DFT results

crystal; symmetry; case; theory; remark; volume in LDA [Å³ per atom]; formation energy in LDA [eV per atom]; experiment
K3Ta(O2)4; I-42m; compare: mixture; DFT-LDA; -; 13.78; -1.721; -
SrCu2Si2; I4/mmm; compare: mixture; DFT-LDA; -; 16.31; -0.423; volume = 17.64 Å³/atom (diffraction)
Ho₂CrO₆; C2/c; compare: mixture; DFT-LDA; 4f levels left out; 11.39; -3.150; -
ScTiPt₂; Fm-3m; compare: mixture; DFT-LDA; -; 15.93; -0.980; -
NiSi₄; P-3m1; compare: mixture; DFT-LDA; -; 16.67; -0.133; -
MgAg₄; I4/m; compare: elements; DFT-LDA; -; 16.23; -0.155; -
Rb5Na7Lu4F24; P2; compare: mixture; DFT-LDA; -; 14.81; -3.459; -